First-principles data

r2SCAN gives the (100) surface of Si2BSb [I-42d] an ionization potential (IP) of 4.65 eV.

r²SCAN+rVV10 predicts that the (001) surface of InSbSe [Pnma] has a semi-local DFT ionization potential (IP) of 5.66 eV and a semilocal EA of 4.78 eV.

r2SCAN predicts that a (110)-oriented surface of orthorhombic Co5Fe6Mn [Cmmm, #65] has a workfunction of 4.19 eV.

r²SCAN+rVV10 gives a (201)-oriented surface of orthorhombic RuMgGe [Pnma, #62] a surface energy σ of 1.63 J m⁻².

r2SCAN predicts that neutral Va_Sr in orthorhombic Bi3Sr5O [Pnma, #62] (Sr-rich growth conditions) has an energy of formation of 2.70 eV.

r2SCAN predicts that tetragonal Zn4ZrMg3 [P4/mmm, #123] has a cell volume per atom of 17.4 Å^3/atom.

an estimate of Ce³⁺'s light (r²SCAN+U ΔSCF and a learned potential's force constants, scaled to measurement) predicts that tetragonal AlSr3O4F [I4/mcm, #140] has an est. Ce(III) 5d-to-4f transition energy in emission of 3.19 eV.

r²SCAN+rVV10 predicts that trigonal ordered InTe0.5Se0.5 [P-3m1, #164] has a total magnetic moment per atom of 0.00 μ_B/atom.

r²SCAN+rVV10 gives orthorhombic WYB4 [Pbam, #55] a cell volume per atom of 10.6 Å^3/atom.

r2SCAN gives a (001)-oriented surface of monoclinic Gd4Si3S12 [P21/c, #14] a non-dissociative H2 adsorption energy with the r2SCAN functional of -0.18 eV.

r²SCAN, against HSE06's band edges predicts that O_N in monoclinic Al7YN8 [Cm, #8] has a donor ionisation energy (E_C − E_D) of 0.64 eV, a distance of the deepest charge transition level from the closer band edge of 0.64 eV, a defect luminescence band maximum of 2.34 eV and a classical capture barrier of 0.88 eV.

G0W0@r²SCAN predicts that Bi2Si2O7 [C2/m] (start: r²SCAN) has a minimum direct G0W0 band gap (r2SCAN starting point) of 4.32 eV and a G₀W₀/r²SCAN gap difference E_g(direct) − E_g(fundamental) of 0.06 eV.

r2SCAN gives a (20-21)-oriented surface of hexagonal Ni6YGe4 [P-6m2, #187] (spin polarisation off) a surface energy σ of 1.43 J m⁻².

r²SCAN+rVV10 predicts that AgZn2O(BO3) [P21/c] has a calculated bandgap of 1.49 eV.

r²SCAN+rVV10, against HSE06's band edges gives As_S in orthorhombic ordered CdSe0.25S0.75 [Pmn21, #31] an acceptor energy level E_A measured from the top of the valence band of 0.98 eV and a distance of the deepest charge transition level from the closer band edge of 0.98 eV.

HSE06 gives La3Ga5ZrO14 [P321] a minimum vertical separation between the two lowest conduction bands near the CBM (HSE06, up to 5 eV) of 1.05 eV.

r2SCAN gives a (10-10)-oriented surface of hexagonal Ti4ZnN3 [P63/mmc, #194] a workfunction of 3.16 eV.

r²SCAN+D4 gives orthorhombic Hg2SiO4 [Pbcn, #60] a cell volume per atom of 14.7 Å^3/atom.

r2SCAN gives cubic YGe64 [P-43m, #215] a cell volume per atom of 23.1 Å^3/atom.

PBEsol predicts that a (210)-oriented surface of orthorhombic RuLuB2 [Pnma, #62] has a surface energy σ of 2.50 J m⁻².

HSE06 gives orthorhombic SnTi3O8 [Immm, #71] a calculated bandgap of 3.38 eV.

HSE06 predicts that AcTaO4 [Cmc21] has a calculated direct gap E_g^dir of 4.83 eV and a calculated E_g (with SOC) of 4.69 eV.

RPA, on RPBE's structures predicts that a (0001)-oriented surface of hexagonal SnAlZr4C2 [P-6m2, #187] (sites: 1) has an adsorption energy ΔE_ads of H at the random-phase approximation (RPA) level of -1.44 eV.

r2SCAN predicts that orthorhombic PtSi [Pnma, #62] has an E_f of -0.69 eV per atom. Experiment gives it a formation enthalpy of -120 kJ/mol (298.15 K).